DFT results

DFT-LDA predicts that orthorhombic InBAsSb (Pmm2) has a density of states within about 0.2 eV of the Fermi level of 0.452 states/eV per atom and a mean Fermi velocity of 6.358 10⁵ m/s.
DFT (PBEsol) gives cubic BFO (BiFeO₃) (Pm3̄m) a density of states within about 0.2 eV of the Fermi level of 0.521 states/eV per atom, a spin polarisation near the Fermi level of -61.90 % and a largest spin moment on one atom of 2.460 μB. In the lab, BiFeO3 (R3c) shows an ordered moment of 3.9 μB (for Fe, give or take 0.2, including the spin that spreads onto neighbouring oxygen, at 5 K, by inelastic neutron scattering, on a single crystal).
SCAN predicts that hexagonal AuNiSn₂ (P6̄m2) (-3.6% isotropic strain within the (0001) plane) has a density of states within about 0.2 eV of the Fermi level of 0.322 states/eV per atom, an energy relative to the unstrained cell of 32.08 meV/atom and a mean in-plane stress, positive in tension of -7.094 GPa.
r2SCAN meta-GGA predicts that Mo2NbN3 (P-6) (on the lattice of Ta2NbN3) has a density of states within about 0.2 eV of the Fermi level of 0.802 states/eV per atom.